DFT results

According to PET-OMat-S (machine-learned potential), WSeO6 (P4/mmm) has a single-crystal elastic constant C44 of 74.95 GPa. According to DFT (PBEsol), Ag2HgSnSe4 (I-42m) has a single-crystal elastic constant C44 of 19.67 GPa, a m.p. of 600.3 K, a polycrystalline Poisson's ratio ν (Hill average) of 0.386, a polycrystalline longitudinal sound velocity of 3.325 km s⁻¹, a transverse elastic wave velocity in the polycrystal of 1.434 km s⁻¹ and a θ_D from elastic constants of 160.0 K. Experiment gives Ag2HgSnSe4 (orthorhombic, Pmn21) a melting point of 557 °C. According to rigid-ion Morse (force field), Ba3SnTi2O9 (P4/mmm) has a single-crystal elastic constant C44 of 117.6 GPa, a polycrystalline Poisson's ratio ν (Hill average) of 0.261, a polycrystalline longitudinal sound velocity of 6.596 km s⁻¹, a transverse elastic wave velocity in the polycrystal of 3.753 km s⁻¹ and a θ_D from elastic constants of 525.1 K. According to RPBE, Al has a single-crystal elastic constant C44 of 34.95 GPa, a polycrystalline Poisson's ratio ν (Hill average) of 0.320, a polycrystalline longitudinal sound velocity of 6.658 km s⁻¹, a transverse elastic wave velocity in the polycrystal of 3.426 km s⁻¹ and a θ_D from elastic constants of 445.8 K. Measurements on Al (Fm-3m) find a C44 of 28 GPa (single crystal, 300 K), a Poisson's ratio of 0.34 (face-centered cubic), a longitudinal speed of sound of 6400 m/s (298 K), a transverse speed of sound of 3.08 km/s (293 K, isotropic solid) and a Debye temperature of 390 K (fcc, calorimetric). At the MACE-MPA-0 (machine-learned potential) level, WMoN2 (P63/mmc) shows a single-crystal elastic constant C44 of 217.1 GPa. According to DFT (PBE), HgZnSeTe (R3m) (remark: doubtful) has a single-crystal elastic constant C44 of 15.20 GPa, a polycrystalline Poisson's ratio ν (Hill average) of 0.339, a polycrystalline longitudinal sound velocity of 3.157 km s⁻¹, a transverse elastic wave velocity in the polycrystal of 1.557 km s⁻¹ and a θ_D from elastic constants of 166.9 K. At the PET-OMat-S (machine-learned potential) level, SnSiC2 (P63mc) shows a single-crystal elastic constant C44 of 93.30 GPa. At the DFT (PBEsol) level, CsCl-type InLa (Pm-3m) shows a single-crystal elastic constant C44 of 41.06 GPa, a polycrystalline Poisson's ratio ν (Hill average) of 0.321, a polycrystalline longitudinal sound velocity of 3.420 km s⁻¹, a transverse elastic wave velocity in the polycrystal of 1.756 km s⁻¹ and a θ_D from elastic constants of 189.3 K. According to PET-OMat-S (machine-learned potential), LuFe2B2C (I4/mmm) has a single-crystal elastic constant C44 of 55.51 GPa, a polycrystalline Poisson's ratio ν (Hill average) of 0.296, a polycrystalline longitudinal sound velocity of 5.902 km s⁻¹, a transverse elastic wave velocity in the polycrystal of 3.178 km s⁻¹ and a θ_D from elastic constants of 478.4 K. At the DFT (PBEsol) level, ThGeSe (I4/mmm) shows a single-crystal elastic constant C44 of 55.44 GPa, a polycrystalline Poisson's ratio ν (Hill average) of 0.267, a polycrystalline longitudinal sound velocity of 4.351 km s⁻¹, a transverse elastic wave velocity in the polycrystal of 2.454 km s⁻¹ and a θ_D from elastic constants of 284.4 K. At the DFT (PBE) level, TaAl (P4/mmm) shows a single-crystal elastic constant C44 of 107.1 GPa. At the PET-OMAD-S (machine-learned potential) level, In2Ga2PSb3 (P3m1) shows a single-crystal elastic constant C44 of 21.38 GPa. According to PET-OMAD-S (machine-learned potential), Sc2CS (P3m1) has a single-crystal elastic constant C44 of 14.10 GPa, a polycrystalline Poisson's ratio ν (Hill average) of 0.404, a polycrystalline longitudinal sound velocity of 6.009 km s⁻¹, a transverse elastic wave velocity in the polycrystal of 2.412 km s⁻¹ and a θ_D from elastic constants of 302.2 K. At the PET-OMat-S (machine-learned potential) level, InBSb2 (P3m1) shows a single-crystal elastic constant C44 of 17.57 GPa. According to DFT (PBEsol), Al4Sb3As (P-43m) has a single-crystal elastic constant C44 of 39.78 GPa, a polycrystalline Poisson's ratio ν (Hill average) of 0.270, a calculated Vickers hardness (empirical relation) of 4.712 GPa, a polycrystalline longitudinal sound velocity of 4.889 km s⁻¹, a transverse elastic wave velocity in the polycrystal of 2.746 km s⁻¹ and a θ_D from elastic constants of 301.4 K. At the SevenNet-0 (machine-learned potential) level, Al6N5As (P3m1) (remark: doubtful: it relaxed to a cell whose proportions differ from the given one's by over 8%) shows a single-crystal elastic constant C44 of 48.91 GPa. According to DFT (PBE), wurtzite HgSe (P63mc) has a single-crystal elastic constant C44 of 11.29 GPa, a polycrystalline Poisson's ratio ν (Hill average) of 0.356, a polycrystalline longitudinal sound velocity of 2.829 km s⁻¹, a transverse elastic wave velocity in the polycrystal of 1.337 km s⁻¹ and a θ_D from elastic constants of 142.8 K. In experiments on HgSe (F-43m), the Poisson's ratio is 0.361 (isotropic average of measured elastic constants) and the Debye temperature is 151 K. At the MACE-MPA-0 (machine-learned potential) level, ScZn5 (P6/mmm) shows a single-crystal elastic constant C44 of 57.33 GPa, a polycrystalline Poisson's ratio ν (Hill average) of 0.230, a polycrystalline longitudinal sound velocity of 4.822 km s⁻¹, a transverse elastic wave velocity in the polycrystal of 2.857 km s⁻¹ and a θ_D from elastic constants of 374.1 K. At the PET-OMat-S+D3(BJ) (machine-learned potential) level, SrGaGeH (P3m1) shows a single-crystal elastic constant C44 of 45.07 GPa, a polycrystalline Poisson's ratio ν (Hill average) of 0.178, a polycrystalline longitudinal sound velocity of 4.633 km s⁻¹, a transverse elastic wave velocity in the polycrystal of 2.900 km s⁻¹ and a θ_D from elastic constants of 358.4 K. According to DFT (r2SCAN), simple cubic Bi has a single-crystal elastic constant C44 of 7.74 GPa and a polycrystalline Poisson's ratio ν (Hill average) of 0.325. Measurements on Bi (R-3m) find a Poisson's ratio of 0.33 (polycrystal, 295 K). At the PET-OMat-S (machine-learned potential) level, Rb4PtPdC4 (P-3m1) shows a single-crystal elastic constant C44 of 5.03 GPa. According to PET-OMat-S (machine-learned potential), TiTa2Nb2N5 (R-3m) has a single-crystal elastic constant C44 of 153.9 GPa. According to GFN1-xTB (tight binding), ZnIn6SiN8 (P3m1) has a single-crystal elastic constant C44 of 25.68 GPa. At the PET-OMAD-S (machine-learned potential) level, Mg2CuZnS4 (P4mm) shows a single-crystal elastic constant C44 of 44.68 GPa, a polycrystalline Poisson's ratio ν (Hill average) of 0.273, a polycrystalline longitudinal sound velocity of 6.219 km s⁻¹, a transverse elastic wave velocity in the polycrystal of 3.476 km s⁻¹ and a θ_D from elastic constants of 455.8 K. According to MACE-MPA-0+D3(BJ) (machine-learned potential), ScGaAl2O6 (R3) has a single-crystal elastic constant C44 of 97.83 GPa, a polycrystalline Poisson's ratio ν (Hill average) of 0.287, a polycrystalline longitudinal sound velocity of 8.708 km s⁻¹, a transverse elastic wave velocity in the polycrystal of 4.761 km s⁻¹ and a θ_D from elastic constants of 743.2 K. At the r2SCAN+rVV10 level, InN shows a single-crystal elastic constant C44 of 49.91 GPa, a polycrystalline Poisson's ratio ν (Hill average) of 0.328, a calculated Vickers hardness (empirical relation) of 8.404 GPa, a polycrystalline longitudinal sound velocity of 5.617 km s⁻¹, a transverse elastic wave velocity in the polycrystal of 2.843 km s⁻¹ and a θ_D from elastic constants of 380.3 K. Experimentally, InN (P63mc) has a Knoop hardness of 1140 kgf/mm² (wurtzite) and a Debye temperature of 660 K (wurtzite, calorimetric, calorimetry). Experimentally, InN (P63mc) has a C44 of 55 GPa (film, grazing-incidence inelastic x-ray scattering). According to MACE-MPA-0+D3(BJ) (machine-learned potential), LaYAl2O6 (P-3m1) has a single-crystal elastic constant C44 of 117.4 GPa. According to PET-OMat-S (machine-learned potential), ZnSiO3 ilmenite has a single-crystal elastic constant C44 of 21.00 GPa. According to MACE-MPA-0 (machine-learned potential), Gd2YO2 (I4/mmm) has a single-crystal elastic constant C44 of 17.68 GPa, a polycrystalline Poisson's ratio ν (Hill average) of 0.305, a polycrystalline longitudinal sound velocity of 4.127 km s⁻¹, a transverse elastic wave velocity in the polycrystal of 2.187 km s⁻¹ and a θ_D from elastic constants of 246.7 K. At the DFT (PBE) level, SrSi2 (I4/mmm) shows a single-crystal elastic constant C44 of -13.48 GPa. According to PET-OMat-S (machine-learned potential), YScMn2O6 (P-3m1) has a single-crystal elastic constant C44 of 92.39 GPa. At the PET-MAD-S 1.6 (machine-learned potential) level, LiNbP2 (R-3m) shows a single-crystal elastic constant C44 of 31.10 GPa, a polycrystalline Poisson's ratio ν (Hill average) of 0.286, a polycrystalline longitudinal sound velocity of 5.296 km s⁻¹, a transverse elastic wave velocity in the polycrystal of 2.898 km s⁻¹ and a θ_D from elastic constants of 373.9 K.